{"compound": "Ru2CuAl3", "space_group": "#129", "method": "SevenNet-l3i5 (machine-learned potential)", "bulk modulus [GPa]": 173}
{"compound": "Tl2Cu2GeTe4(110)", "space_group": "#42", "system": "12.4 Å thick", "method": "HISS", "remark": "doubtful: it includes the strain energy of another functional's geometry", "surface energy [J/m²]": 0.1}
{"compound": "In4GaN5", "space_group": "R3m", "system": "neutral F interstitial, 30-atom cell, from the pure elements", "method": "r²SCAN", "formation energy [eV]": -1.5}
{"compound": "CuTi2Sb3", "space_group": "#115", "system": "As replacing Sb (5-fold site), substituted fraction x = 1/12", "method": "DFT-LDA", "density of states within about 0.4 eV of the Fermi level [states/eV per atom]": 0.698}
{"compound": "Zr2Co2Sn(110)", "space_group": "#65", "system": "11.2 Å thick", "method": "DFT-LDA", "surface energy [J/m²]": 2.1}
{"compound": "MgZnO2", "space_group": "Pmm2", "method": "GGA-PBEsol", "theoretical widest gap near the Fermi level [eV]": 1.626, "theoretical gap between filled and empty levels [eV]": 1.626, "experimental value": "Mg0.5Zn0.5O (alloy): band gap = 4.5 eV (film, metastable solid solution)"}
{"compound": "Nb2TiVS8", "space_group": "Cmmm", "method": "r²SCAN", "theoretical band gap [eV]": 0.0}
{"compound": "theta-tantalum mononitride", "space_group": "#187", "system": "Nb replacing Ta, x_Nb = 25%", "method": "r²SCAN", "lattice constant a [Å]": 2.944, "lattice constant c [Å]": 2.886, "mean distance from the doped site to its 6 nearest neighbours [Å]": 2.236, "change in volume per atom [%]": 0.104}
{"compound": "Sr2Au3Bi", "space_group": "#69", "system": "neutral Bi vacancy defect, 36-atom supercell, elemental reference states", "method": "PET-OMAD-S (machine-learned potential)", "formation energy [eV]": 1.3}
{"compound": "Cr3N2", "system": "(0001) slab, ca. 7 Å thick, outermost nitrogen exchanged for phosphorus", "method": "HSE", "theoretical band gap [eV]": 0.0}
{"compound": "AgTlI2", "space_group": "#140", "method": "MACE-MPA-0 (machine-learned potential)", "volume [Å³ per atom]": 36, "experimental value": "volume = 33.30 Å³/atom (diffraction)"}
{"compound": "V6WSi", "space_group": "#200", "system": "Hf replacing vanadium, substituted fraction x = 1/24", "method": "PET-MAD-S 1.6 (machine-learned potential)", "substitution energy [eV]": 0.6}
{"compound": "Au2Zn3Sn2", "space_group": "#194", "system": "neutral O at an interstitial site, cell size N_atoms = 42", "method": "GGA-PBEsol", "density of states within about 0.4 eV of the Fermi level [states/eV per atom]": 0.305}
{"compound": "Pb2SeTe(100)", "space_group": "#59", "system": "4.4 Å thick", "method": "GGA-PBEsol", "electron affinity [eV]": 3.5}
{"compound": "selenium(IV) oxide", "space_group": "#26", "system": "Pb replacing Se (site 2 of 2), x_Pb = 6.25%", "method": "HSE", "theoretical gap between filled and empty levels [eV]": 1.967}
{"compound": "EuIrSn2(001)", "space_group": "#63", "system": "11.2 Å thick", "method": "GGA-PBEsol", "work function [eV]": 4.0}
{"compound": "SrPt2ZnGe(100)", "space_group": "#119", "system": "4.3 Å thick", "method": "GGA-PBEsol", "surface energy [J/m²]": 1.1}
{"compound": "MnFeB8", "space_group": "#10", "method": "HSE", "energy of mixing from MnB4 and FeB4 in the Pnnm structure [meV/atom]": -4.628, "Poisson's ratio (Hill average)": 0.161, "longitudinal speed of sound in a polycrystal [km/s]": 11.68, "transverse speed of sound in a polycrystal [km/s]": 7.421, "elastic Debye temperature [K]": 1266}
{"compound": "Y6SiTe3S2", "space_group": "#12", "system": "neutral Si on the Te site (site 2 of 2), cell size N_atoms = 36", "method": "r²SCAN", "mean outward shift of the defect site's first shell of neighbours [Å]": -0.231, "largest shift of a host atom [Å]": 0.251}
{"compound": "Ti2CuAl3", "space_group": "#166", "method": "r²SCAN", "lattice constant a [Å]": 5.122, "lattice constant c [Å]": 11.91}
{"compound": "Fe3Al2Si(10-10)", "space_group": "#194", "system": "4.1 Å thick", "method": "HISS", "work function [eV]": 4.3}
{"compound": "Rb2KRhCl6", "space_group": "#164", "method": "rev-vdW-DF2", "volume [Å³ per atom]": 32}
{"compound": "TaMn(110)", "space_group": "#221", "system": "12.8 Å thick", "method": "r²SCAN", "work function [eV]": 4.8}
{"compound": "InGaB2N4", "space_group": "#121", "method": "HSE", "theoretical widest gap near the Fermi level [eV]": 3.369, "theoretical gap between filled and empty levels [eV]": 3.369}